| Formula | Space group | System | Functional | Remark | Result | observed |
|---|---|---|---|---|---|---|
| MgNi | P63/mmc | neutral Ni vacancy, 36-atom cell | r2SCAN | - | mean outward NN displacement Δr around the defect 0.009 Å; largest displacement magnitude among host-lattice atoms 0.215 Å | - |
| Cu2CrS4 | - | Fe substituting for Cu in a sheet, 1 in 8 | r2SCAN | doubtful | valence band maximum below the vacuum level 5.62 eV | - |
| monoclinic Ba5TaN4F2 | Cm | S on the N site (4-fold site), 1 in 12 | vdW-DF2 | doubtful: it includes the strain energy of another functional's geometry | substitution energy -0.21 eV | - |
| monoclinic Cd2Sn2BiSb3 | C2 | - | PBEsol | - | ΔE_mix vs. I-42d CdSnBi2 and I-42d CdSnSb2 -0.013 meV atom⁻¹ | - |
| WMoS4 | - | vanadium on the Mo site in a sheet, 1 in 6 | r2SCAN-L | doubtful: it includes the strain energy of another functional's geometry | substitution energy 0.24 eV | - |
| triclinic BiNbO4 | P-1 | Be on the Bi site (6-fold site), 1 in 4 | DD-r2SCANH | doubtful | theoretical largest energy gap near the Fermi level 2.433 eV; M_tot per cell 1 μB; max. atomic spin moment m_s 0.230 μB | BiNbO4 (P-1): optical gap 3.36 eV (at an unstated temperature, by diffuse reflectance, on a polycrystal) |
| tetragonal Rh5Pt4 | I4/mmm | - | PET-OMat-S (machine-learned potential) | - | mean atomic volume 14.7 Å^3/atom | - |
| tetragonal Sc3Pd2 | P4/mbm | - | PET-MAD-S 1.6 (machine-learned potential) | - | lowest optical phonon frequency at Γ (imaginary shown as negative) 53.37 cm^-1 | - |
| trigonal Ba3La6CoCu2 | P-31m | - | PET-OMat-S (machine-learned potential) | - | formation energy 0.02 eV/atom | - |
| monoclinic SrCa2Cu3O6 | C2/m | - | SevenNet-0 (machine-learned potential) | - | polycrystalline transverse sound velocity 3.420 km/s; elastic Debye temperature θ_D 487.9 K | - |
| monoclinic In5NP2As2 | Cm | (010) slab, 4.1 Å film | PBEsol | - | surface energy γ 0.50 J/m² | - |
| orthorhombic Y2ScInN4 | Pmm2 | Ti on the In site, 1 in 4 | r2SCAN | doubtful | M_tot per cell 0.320 μB; max. atomic spin moment m_s 0.110 μB | - |
| monoclinic Sr4P2ClBr | P2/m | neutral Li interstitial, 32-atom cell | r2SCAN | - | largest displacement magnitude among host-lattice atoms 0.321 Å | - |
| hexagonal HfPo | P63/mmc | (11-20) slab, 3.7 Å film | r2SCAN | - | density of states within about 0.4 eV of the Fermi energy 1.306 states/eV per atom | - |
| HfZrTi2As2 | Cmcm | - | PBEsol | - | mean atomic volume 17.0 Å^3/atom | - |
| Ti3W4 | - | (0001) surface slab, about 13 Å thick ({111} on the underlying cubic axes), with Re for the outermost W | HSE06 | - | theoretical VBM–CBM gap 0.00 eV | - |